Cu3ZnTe4 (space group I-42m) was studied in r²SCAN, where its modulus of rigidity equals 10 GPa and its modulus of elasticity equals 29 GPa. The (100) surface of PbBi2S4 (space group Pnma) was studied in r²SCAN, where its E_vac − E_VBM equals 5.38 eV. Within GGA-PBEsol, Tc6GeSi (space group P4/mmm) is found to have a theoretical energy gap of 0.00 eV. Within r²SCAN, the (001) surface of Nb2PdTe6 (space group C2/m) is found to have a γ_surf of 0.11 J/m². CuPt-ordered InAs0.5P0.5 (temperature: 300) was studied in Boltzmann equation in r²SCAN, where its average lattice thermal conductivity at 300 K from the Boltzmann transport equation with r2SCAN equals 35.28 W m⁻¹ K⁻¹, its minimum principal component of κ_ph(300 K) from the BTE at the r²SCAN level equals 35.10 W m⁻¹ K⁻¹, its max-to-min anisotropy ratio of the phonon thermal conductivity at 300 K from r²SCAN BTE calculations equals 1.01, its mean relative phonon linewidth at 300 K (r2SCAN) equals 0.8 % and its fractional contribution of intermode tunnelling to κ_ph at T = 300 K from the phonon Boltzmann equation in r2SCAN equals 0.16 %. Sc3Te2Se (space group I4/mmm, No. 139) was studied in r²SCAN+rVV10, where its B_0 equals 70 GPa. Within r²SCAN, Nb3Tc4Al2 (space group I4/mmm) is found to have a modulus of rigidity of 115 GPa and a modulus of elasticity of 296 GPa. Sn2Mg6Ca3Si3 (10-12) (space group P6_3/m, No. 176) was studied in r²SCAN, where its γ_surf equals 0.88 J/m². Within r²SCAN+rVV10, ordered InGe1.5Si0.5S (01-15) (space group P3m1, No. 156) (remark: perhaps lowered by a distortion) is found to have a γ_surf of 0.86 J/m². Within r²SCAN, Y2CaO4 (space group Fd-3m, No. 227) is found to have a modulus of rigidity of 49 GPa and a modulus of elasticity of 131 GPa. Within r²SCAN+rVV10, Zn3GeAs2Se2 (space group P-4m2, No. 115) is found to have a modulus of rigidity of 36 GPa and a modulus of elasticity of 92 GPa. MoO3·H2O (space group P1) was studied in r²SCAN+rVV10, where its B_0 equals 43 GPa. Within HSE, AuBiPb3S5 (space group Cm, No. 8) is found to have a theoretical lowest direct bandgap of 0.55 eV. pyrite-type CdSe2 (space group Pa-3, No. 205) was studied in AMSET without the carriers' screening of phonons (r²SCAN's bands fitted to HSE06's, with spin-orbit coupling), where its Seebeck coefficient calculated with AMSET at 600 K and an electron concentration of 10¹⁹ cm⁻³ equals -459 μV/K, its electron POP scattering rate at 600 K (undoped crystal) equals 192.6 per ps and its fraction of electron scattering due to polar phonons in the pure crystal at 600 K equals 90 %. ZrHfSb (space group Pnma, No. 62) was studied in r²SCAN, where its density equals 9.73 g/cc, its energy above the convex hull of competing phases equals 1 meV atom⁻¹, its cohesive energy equals 5.53 eV/atom and its D(E_F) equals 0.75 per eV per atom. Re2TlKO8 (001) (space group Pmn2_1, No. 31) was studied in r²SCAN, where its γ_surf equals 0.17 J/m². Within Boltzmann equation in PET-MAD, on a structure that the potential relaxed and DFT didn't, ScAuO2 (space group P6_3/mmc, No. 194) (temperature: 300) is found to have a κ_C/(κ_P + κ_C) at 300 K (phonon BTE, ML potential) of 0.78 %, a four-phonon scattering rate normalized to the total rate for heat-carrying phonons at 300 K (BTE with MLP force constants) of 8.8 %, a MFP below which phonons contribute 50% of κ_lat at 300 K (ML potential, BTE) of 55.0 nm, a κ_ph(300 K) along a from Boltzmann transport with a machine-learned force field of 17.25 W m⁻¹ K⁻¹, a κ_lat along the b axis at 300 K from the phonon Boltzmann equation with a machine-learned potential of 17.25 W m⁻¹ K⁻¹ and a c-axis lattice thermal conductivity at 300 K from the Boltzmann transport equation with a machine-learned potential of 26.96 W m⁻¹ K⁻¹. Within HSE, InGa5N6 (space group P-4m2) is found to have a theoretical lowest direct bandgap of 2.26 eV, a density of 6.32 g/cc and an energy above the convex hull of competing phases of 49 meV atom⁻¹. Zr2MgTe3 (space group R3m, No. 160) was studied in r²SCAN, where its total magnetic moment per atom equals 0.00 μ_B/atom. Within r²SCAN+rVV10, InAlTe2I2 (space group Pc) is found to have a theoretical Kane energy at the minimum direct band gap of 1.76 eV. B2 TiOs (space group Pm-3m) was studied in r²SCAN, where its total magnetic moment per atom equals 0.00 μ_B/atom. Within the bands' velocities (r²SCAN, with PBEsol's spin-orbit correction), Bi2GaRh3 (space group P-62m, No. 189) (spin-orbit: if heavy) is found to have a r2SCAN plasma energy including any spin-orbit correction of 4.59 eV. Within r²SCAN0, of the electrons alone, at long wavelengths, ReRb3O5 (space group P3_121, No. 152) is found to have an optical anisotropy Δn of 0.006 and a n of 1.648. Within linear response in PBEsol, BeCu (space group P2_13, No. 198) is found to have a λ of 0.65. Ag3Mn (space group Imma, No. 74) was studied in r²SCAN, where its total magnetic moment per atom equals 0.00 μ_B/atom. Within HSE, TiBi12O20 (space group I23, No. 197) is found to have an atomic volume of 16.3 Å³/atom. In experiments on it, the volume is 16.09 Å³/atom (293 K, diffraction). Ga3GeO6 (space group Cm) was studied in r²SCAN, where its E_form equals -1.80 eV/atom. CdSiTe3 (space group P-31m, No. 162) was studied in r²SCAN+D4, where its modulus of rigidity equals 8.7 GPa and its modulus of elasticity equals 23.3 GPa. Within r²SCAN, Cu3VTe4 (space group I-4c2) is found to have an atomic volume of 25.9 Å³/atom. Within r²SCAN+rVV10, HfInCuSe3 (space group Cmcm, No. 63) is found to have a total magnetic moment per atom of 0.00 μ_B/atom. ordered SnTe0.5Se0.5 (space group P2_1/c, No. 14) was studied in HSE, where its theoretical energy gap equals 0.92 eV. NF3 (space group Fd-3) was studied in rev-vdW-DF2, where its E_form equals -0.52 eV/atom.